Computed values

Calculations on rhombohedral CuRhO₂ in R3̄m, #166 (at the lattice parameters of CuAlO₂) with DFT (PBEsol) yield a C11 of 327.0 GPa, a C12 of 243.3 GPa, a C13 of 340.8 GPa, a C33 of 736.5 GPa and a C44 of -2.54 GPa.

Calculations on rhombohedral AlBAs₂ in R3m, #160 with DFT (PBEsol) yield a bulk modulus B of 91 GPa.

When ZrN (Fm-3m) is measured, the volume is 11.99 Å³/atom (diffraction). Calculations on hexagonal ZrN in P6₃/mmc, #194 with PET-OMat-S (machine-learned potential) yield an atomic volume of 12.1 Å^3/atom.

Calculations on Ag3Rh in Pm-3m with SCAN yield a computed E_gap of 0.00 eV.

With r2SCAN meta-GGA, we obtain for rock-salt NbC ((111) plane strained biaxially by +1.6%) a basal-plane ρλ of 7.317 10⁻¹⁶ Ω m², a product of resistivity and electron mean free path along the c direction of 7.018 10⁻¹⁶ Ω m², an E_strained − E_unstrained of 10.54 meV per atom and an average of the two in-plane principal stresses (tension taken as positive) of 9.193 GPa.

With r2SCAN meta-GGA, we obtain for fluorite-type AuIn₂ an e-ph coupling constant of 0.410 and an electronic mean free path ℓ at 300 K of 15.04 nm.

In experiments on Mo3Ge (Pm-3n), the formation enthalpy is -21 kJ/mol. With r2SCAN meta-GGA, we obtain for A15 Mo₃Ge in Pm3̄n, #223 a formation energy from the elements of -0.15 eV per atom.

Calculations on cubic Hf₃NbC₄ in Pm3̄m, #221 with DFT (PBE) yield an atomic volume of 12.2 Å^3/atom.

Experiment gives SrS (Fm-3m) a volume of 27.27 Å³/atom (diffraction). With DFT (PBE), we obtain for rock-salt SrS in Fm3̄m, #225 an atomic volume of 27.9 Å^3/atom.

Calculations on tetragonal NbMo₂Al in P4/mmm, #123 with SevenNet-0 (machine-learned potential) (remark: doubtful: it relaxed to a cell whose proportions differ from the given one's by over 8%) yield a formation energy from the elements of -0.21 eV per atom.

As measured, Mo3Si (Pm-3n) has a volume of 14.58 Å³/atom (diffraction). Calculations on Cr3Si-type Mo₃Si with DFT-LDA yield an atomic volume of 14.1 Å^3/atom.

Calculations on tetragonal B₂AsSb in P4̄m2, #115 (pressurized to 12 GPa) with PBEsol+D3(BJ) yield an atomic volume of 14.1 Å^3/atom.